Simulation summary

mBEEF run on Ba2Te3S (space group P1) finished: cell volume per atom = 39.8 A^3/atom
r2SCAN+D3(BJ) run on Mg2CdZnO4 (space group I-42m), +1.6% biaxial strain in the (001) plane finished: cell volume per atom = 12.7 A^3/atom
PET-OMat-S (machine-learned potential) run on SrCrF6 (space group P312, trigonal) finished: cell volume per atom = 16.4 A^3/atom [measured: SrCrF6 (R-3m): volume 12.52 Å³/atom (diffraction)]
DFT-r2SCAN run on LiBC (space group P-6m2, hexagonal) finished: cell volume per atom = 7.7 A^3/atom
optB86b-vdW run on CuAg (space group P6/mmm) finished: cell volume per atom = 16.6 A^3/atom
BEEF-vdW run on LaIr3Zn2 (space group P6/mmm, hexagonal) finished: cell volume per atom = 18.0 A^3/atom
PBE0 run on Al5P2AsBi2 (space group C2) finished: cell volume per atom = 24.9 A^3/atom
LAK run on Hf2GeN (space group P63/mmc, hexagonal) finished: cell volume per atom = 15.5 A^3/atom